DFT results

We ran r2SCAN on AlZn₂Rh₃ (#164) and found that its theoretical VBM–CBM gap is 0.00 eV.
When CaScAsF2 (P3m1) is calculated with HSE06, the theoretical VBM–CBM gap is 2.19 eV.
When SiB₃ (silicon triboride) (#74) is calculated with r2SCAN+rVV10, the theoretical direct band gap is 1.55 eV. In the lab, it shows a band gap of 2.0 eV (diffuse reflectance).
When Sn₄Ag₃KGe₃Si₃As₁₂ (#5) is calculated with HSE06, the theoretical direct band gap is 1.25 eV.